Computed values

1. scheelite-type lithium gadolinium fluoride: vdW-DF-cx a-axis lattice constant 5.243 Å, lattice constant c 10.949 Å
2. Er-211 (Er211): revPBE+D3 a-axis lattice constant 12.079 Å, lattice parameter b 5.628 Å, lattice constant c 7.093 Å [expt.: a = 12.142, b = 5.646, c = 7.107 Å (diffraction, on the paper's own axes)]
3. Ni2TiIn (Fm-3m): PBE0 a-axis lattice constant 6.064 Å [expt.: a = 6.098 Å (X-ray diffraction)]
4. cubic GeTe (Fm-3m): DFT-PBE a-axis lattice constant 6.014 Å [expt.: a = 6.01 Å (rocksalt)]
5. rhombohedral CsGeCl3 (R3m): revPBE (remark: it relaxed far from the starting structure) a-axis lattice constant 7.834 Å, lattice constant c 12.159 Å
6. cesium nitrate (#144): HSE06+D3 a-axis lattice constant 10.851 Å, lattice constant c 7.684 Å [expt.: a = 10.902, c = 7.74 Å (diffraction)]
7. Sn$_3$Y$_5$ (#193): DFT-PBEsol a-axis lattice constant 8.868 Å, lattice constant c 6.477 Å [expt.: a = 8.902, c = 6.536 Å (precipitate in Ti alloy)]
8. Ag$_2$Sc (#139): rVV10 a-axis lattice constant 3.577 Å, lattice constant c 9.008 Å [expt.: a = 3.519, c = 8.992 Å (MoSi2 type)]
9. C15 Co$_2$Hf: revPBE a-axis lattice constant 6.931 Å [expt.: a = 6.908 Å (MgCu2 type)]
10. Eu$_3$Sb$_4$S$_9$ (#62): DFT-PBE a-axis lattice constant 16.370 Å, lattice parameter b 4.049 Å, lattice constant c 24.078 Å [expt.: a = 16.495, b = 4.031, c = 23.843 Å (diffraction, on the paper's own axes)]
11. lawsonite (CaAl$_2$Si$_2$O$_7$(OH)$_2$·H$_2$O) (#63): HSE06+D3 a-axis lattice constant 5.781 Å, lattice parameter b 8.761 Å, lattice constant c 13.049 Å [expt.: a = 5.85, b = 8.79, c = 13.122 Å (orthorhombic room-temperature phase (Cmcm), 300 K, X-ray diffraction, on the paper's own axes)]
12. CaZnOS (P63mc): r²SCAN+D4 a-axis lattice constant 3.739 Å, lattice constant c 11.283 Å [expt.: a = 3.757 Å (hexagonal)]